First-principles data

r2SCAN+D3(BJ) gives As2O5 (P63/mmc) an electron effective mass of 0.53 m_e.
HISS gives AgPd<sub>5</sub> (C2/m, no. 12) (ε<sub>biax</sub> = +2% in the (001) plane, all other strains zero) a density of states within about 0.2 eV of the Fermi level of 0.927 states/eV per atom.
In experiments on unstrained SnO (P4/nmm), the volume is 17.46 Å³/atom (diffraction). r2SCAN+rVV10 predicts that SnO (tin(II) oxide) (Pmn2<sub>1</sub>, no. 31) (ε<sub>biax</sub> = -0.5% in the (100) plane) has a volume of 18.7 Å³/atom.
optB88-vdW gives F<sub>6</sub>FeIn (R-3m, no. 166) (remark: not the ground state) a density of states within about 0.2 eV of the Fermi level of 0.978 states/eV per atom, a spin polarisation near the Fermi level of -29.95 % and a largest spin moment on one atom of 1.865 μB.